DFT results

formula  space group  system  theory  remark  result  measured
NaSTeY  R3m  -  rSCAN  -  calculated smallest direct gap 2.505 eV  -
CaZnP  C2/m  +3% uniaxial strain along [010], other dimensions held  DFT (PBEsol)  -  calculated smallest direct gap 0.767 eV  -
Li3SbSe3S  Cm  -  RS-DDH  -  calculated smallest direct gap 3.108 eV  -
Mg2N2Zn  I4/mmm  ε_biax = -2.4% in the (100) plane  HSE06 hybrid DFT  -  calculated smallest direct gap 1.204 eV  -
Al7P3As3Sb  R3m  on the lattice of Ga7P3As3Sb  HSE06 hybrid DFT  -  calculated smallest direct gap 1.502 eV  -
Sc2Se2Te  Immm  pressure: 1 GPa  AK13  -  calculated smallest direct gap 1.740 eV  -
Ag2BrCl  Cmmm  -  DD-r²SCANH  -  calculated smallest direct gap 3.589 eV  -
Si3Sn  P-4m2  pressure: 1 GPa  HSE06 hybrid DFT  -  calculated smallest direct gap 1.048 eV  -
B2BaO6Pb  R-3  -  DFT (PBEsol)  -  calculated smallest direct gap 2.539 eV  -
TlSnF3  R-3  -  r²SCAN0  -  calculated smallest direct gap 5.366 eV  -
Al4SiGe3P4  Cm  -  HSE06 hybrid DFT  -  calculated smallest direct gap 1.435 eV  -
MgO2Tl2  R-3m  -  OFR2  -  calculated smallest direct gap 1.220 eV  -
B20 GeRu  -  -  HSE06 hybrid DFT  doubtful  calculated smallest direct gap 0.671 eV  band gap 0.15 eV (B20 cubic, ceramic, electrical resistivity)
HgPbF6  R-3  -  HSE06 hybrid DFT  doubtful: it relaxed to a cell whose proportions differ from the given one's by over 8%  calculated smallest direct gap 2.961 eV  -
tetragonal NbO4Y  I4_1/a  -  r2SCAN meta-GGA  -  calculated smallest direct gap 4.525 eV  NbO4Y (monoclinic fergusonite, C2/c): band gap 4.56 eV (powder, 300 K, diffuse reflectance)
S3Zr  P2_1/m  -3% axial strain in the [010] direction  GLLB-SC  -  calculated smallest direct gap 1.841 eV  unstrained S3Zr (ZrSe3 type, P21/m): smallest direct gap 2.57 eV (single crystal, E perpendicular to b, optical absorption)
Al2InN3  Cmc2_1  -  HISS  -  calculated smallest direct gap 4.329 eV  -
Hf2N2S  P-3m1  at 8 GPa  DFT (PBEsol)  -  calculated smallest direct gap 1.937 eV  -
AgGaO8Se2  C2/m  ε_biax = -3% in the (001) plane  HSE06 hybrid DFT  -  calculated smallest direct gap 3.630 eV  -
Li2O  Fm-3m  ε_biax = +2.4% in the (110) plane  HSE06 hybrid DFT  -  calculated smallest direct gap 6.785 eV  -
AlBP2  R3m  pressure: 1.5 GPa  HSE06 hybrid DFT  -  calculated smallest direct gap 2.432 eV  -
GaLiSSe  I2_12_12_1  under biaxial strain of +1.5% in the (001) plane, other dimensions fixed  GW (G₀W₀@HSE06)  -  calculated smallest direct gap 4.368 eV  -
Li3NaSe4Sr2  Cm  -  DD-RSH-CAM  -  calculated smallest direct gap 4.682 eV  -
C2CuN3  Cmcm  ε_biax = -1% in the (010) plane  HSE06+D3  -  calculated smallest direct gap 4.112 eV; energy relative to the unstrained cell 0.467 meV/atom; mean in-plane stress, positive in tension -0.457 GPa  -
CaGa2O4  Cmcm  -  HSE06 hybrid DFT  -  calculated smallest direct gap 4.358 eV  -
AgAlHgTe3  Cm  -  TM  -  calculated smallest direct gap 0.350 eV  -
AuFRaS  P4/nmm  -  r2SCAN meta-GGA  -  calculated smallest direct gap 0.663 eV  -
AuRbSe  Cmcm  -  vdW-DF-C09  doubtful: it relaxed to a cell whose proportions differ from the given one's by over 8%  calculated smallest direct gap 2.100 eV  -
O4PSc  P2_1/c  -  HSE12  -  calculated smallest direct gap 5.679 eV  -
AgBa2CuS4  C2/m  with the lattice vectors of Sr2AgCuS4  HSE06 hybrid DFT  -  calculated smallest direct gap 1.114 eV  -
In3AlSb4  P-4m2  -  B1WC  -  calculated smallest direct gap 0.788 eV  -
O12Pb3Sr4Zr  P-1  -  DFT (PBEsol)  -  calculated smallest direct gap 1.444 eV  -